Calculated properties

compound  symmetry  system  theory  cell volume per atom [Å³/atom]  experimental value
Sc4YN5  C2/m  -  PBE  12.2  -
monoclinic CsH<sub>2</sub>SbO<sub>4</sub>  P2<sub>1</sub>  under biaxial strain of -1.5% in the (001) plane  revPBE  19.5  -
orthorhombic TiNbCo<sub>4</sub>  Pmma  -  PBEsol  11.9  -
In6Te7  P21/m  at 6 GPa  revPBE+D3(BJ)  26.6  -
CdPbS2  P4/mmm  -  PET-MAD-S 1.6 (machine-learned potential)  23.7  -
InBP2  R3m  +3% biaxial strain in the (10-10) plane  PET-OMat-S (machine-learned potential)  18.9  -
GaAs  -  under uniaxial strain of -0.8% in the [110] direction  PBE+D3(BJ)  23.1  unstrained GaAs (F-43m): volume 22.59 Å³/atom (diffraction)
SnSi5C6  P3m1  +1% uniaxial strain along [0001]  GFN1-xTB (tight binding)  11.7  -
orthorhombic perovskite SrZrO<sub>3</sub>  Pnma  under uniaxial strain of -2% in the [010] direction  rigid-ion Morse (force field)  13.9  unstrained SrZrO3 (Pnma): volume 13.79 Å³/atom (diffraction)
ZrTiO4  P-4m2  -  MACE-MPA-0 (machine-learned potential)  11.1  -
orthorhombic KNiAlF<sub>6</sub>  Imma  -  PBE+U  14.1  -
AlGaSb2  P-4m2  -  PBE  30.2  -
orthorhombic NbTiO<sub>4</sub>  Pmn2<sub>1</sub>  -  r2SCAN  11.1  -
Hf3Ni  P63/mmc  at 5 GPa  PBE  18.3  -
Pt  -  -  SevenNet-0 (machine-learned potential)  15.8  volume 15.09 Å³/atom (diffraction)
rhombohedral Ge<sub>3</sub>Si<sub>3</sub>N<sub>8</sub>  R-3m  -  SevenNet-0 (machine-learned potential)  9.3  -
B1 LaN  -  -  PBE  18.7  volume 18.62 Å³/atom (diffraction)
trigonal PtS<sub>2</sub>  P-3m1  under biaxial strain of +1% in the (0001) plane  PBE+D3(BJ)  17.3  unstrained PtS2 (P-3m1): volume 18.26 Å³/atom (diffraction)
Ni3Fe  R-3m  -1% uniaxial strain along [11-20]  MACE-MPA-0 (machine-learned potential)  11.1  unstrained Ni3Fe (Pm-3m): volume 11.14 Å³/atom (diffraction)
V<sub>2</sub>CP MAX phase  P6<sub>3</sub>/mmc  -  LAK  11.2  -
HfTiV2O8  Pm  -2% biaxial strain in the (001) plane  PET-OMat-S (machine-learned potential)  17.4  -
rhombohedral RhPt  R-3m  under biaxial strain of -3% in the (10-10) plane  PBE  14.4  -
tetragonal Pb<sub>2</sub>ZrHfO<sub>6</sub>  P4/mmm  -  RPBE  14.8  -
tetragonal CoCdSn<sub>4</sub>  I4/mcm  -  PBE  23.0  -
trigonal Ga<sub>3</sub>AlAs<sub>4</sub>  P3m1  under biaxial strain of +1% in the (0001) plane  GFN1-xTB (tight binding)  23.8  -
ZnMnSeS  P3m1  -1.6% biaxial strain in the (0001) plane  PBE  22.5  -
SnGe3  P3m1  -0.8% biaxial strain in the (0001) plane  PBEsol  25.4  -
rhombohedral LaLuAl<sub>2</sub>O<sub>6</sub>  R32  -  PBEsol  10.3  -
monoclinic CaBeO<sub>4</sub>  P2<sub>1</sub>/c  -  r2SCAN+D4  9.3  -
trigonal TaWSe<sub>4</sub>  P-3m1  under uniaxial strain of +1.6% in the [1-100] direction  PBE+D3(BJ)  20.8  -
hcp Pd  P6<sub>3</sub>/mmc  -  PBEsol  14.6  Pd (Fm-3m): volume 14.75 Å³/atom (diffraction)
Na2Sb2TeSe3  Pm  -2% biaxial strain in the (001) plane  PBE+D3(BJ)  26.2  -